* rhombohedral Al4C3, uniaxial strain ε = -1.5% along [1-100]: MGGAC computed Eg (direct) 2.691 eV
* In6P3AsSb2 [P3m1], -0.5% uniaxial strain along [1-100]: HISS (remark: doubtful: the result may have an error that comes from the set-up or the analysis) strain energy Es 0.258 meV per atom, tension-positive uniaxial stress -0.563 GPa
* ScLu3B8 [P6/mmm, #191]: HISS c33 404.2 GPa, c44 196.9 GPa, alloy formation enthalpy from the P6/mmm parent compounds ScB2 and LuB2 8.082 meV per atom, νH 0.112, aggregate compressional wave velocity VP 7.438 km s⁻¹, vt (polycrystal) 4.918 km s⁻¹
* Ru2HfGe [Fm-3m, #225]: TM V/N 14.9 Å³/atom
* AlSc3N4 [Pm-3m, #221], biaxial ε∥ = +4.5%, (001) plane: HSE06 V/N 11.4 Å³/atom
* Hg3CdTeSe3 [Cm, #8]: PET-OMat-S (machine-learned potential) lowest zone-centre optic mode frequency (negative when imaginary) 22.46 cm-1
* MgGeP2 [I-42d, #122], biaxial ε∥ = +1%, (100) plane: HISS+SOC computed Eg (direct) 2.419 eV, strain energy Es 1.541 meV per atom, mean in-plane stress σ∥ (positive = tensile) 1.125 GPa [lab value: unstrained MgGeP2 (sphalerite, F-43m): band gap 2.0 eV]
* YAuO2 [R-3m]: MACE-MPA-0 (machine-learned potential) V/N 17.1 Å³/atom
* ZnCdMgO3 [P3m1, #156]: PBEsol effective mass of electrons 0.16 m0
* InCdAgSe3 [Cm, #8]: r²SCAN+D3(BJ)-ATM heat of formation -0.58 eV/atom
* GaZr2Sb3 [P-4m2, #115]: PET-OMAD-S (machine-learned potential) heat of formation -0.65 eV/atom
* Cu6AgIr [P4/mmm, #123]: WC density of electronic states g(E) within roughly 0.2 eV on either side of the Fermi level 0.514 states/eV per atom
* Al3GaP2Bi2 [C2, #5]: PBEsol reciprocal of the direction-averaged inverse hole effective mass 0.146 m0, G_Hill 33.06 GPa, E_Hill 84.09 GPa, max. Γ phonon freq. (computed cell) 417.7 cm-1, alloy formation enthalpy from the I-42d parent compounds Al2PBi and Ga2PBi 2.664 meV per atom, νH 0.272
* Y5InN6 [P2/m]: LDA (remark: doubtful: it includes the strain energy of another functional's geometry) heat of formation -1.79 eV/atom
* BiSbTe3 [Cm, #8]: r²SCAN+D3(BJ) heat of formation -0.18 eV/atom
* TaPb2ScO6 [Amm2, #38]: r2SCAN heat of formation -2.58 eV/atom
* AlPtCuMg [F-43m, #216]: PBEsol lowest zone-centre optic mode frequency (negative when imaginary) 104.8 cm-1, e-ph coupling constant 0.378, average distance an electron travels between collisions at 300 K 15.01 nm
* MgSiS3 [R-3, #148]: PBEsol heat of formation -0.91 eV/atom
* orthorhombic ScLaO3: r²SCAN+SOC V/N 13.3 Å³/atom [lab value: volume 13.31 Å³/atom (diffraction)]
* AuSi2P3 [Imm2, #44]: PET-OMat-S+D3(BJ) (machine-learned potential) (remark: without LO-TO splitting) highest optical phonon frequency at Γ 529 cm-1
* AuAgNb [P63/mmc, #194]: r²SCAN-L V/N 17.4 Å³/atom
* Sc2LaSi3 [P4/mmm, #123]: HSE06 V/N 20.0 Å³/atom
* SnY2Te4 [C2/m, #12]: HSE06 V/N 35.7 Å³/atom
* HfSc2MgO6 [R3, #146]: evGW0@r²SCAN computed Eg (direct) 7.439 eV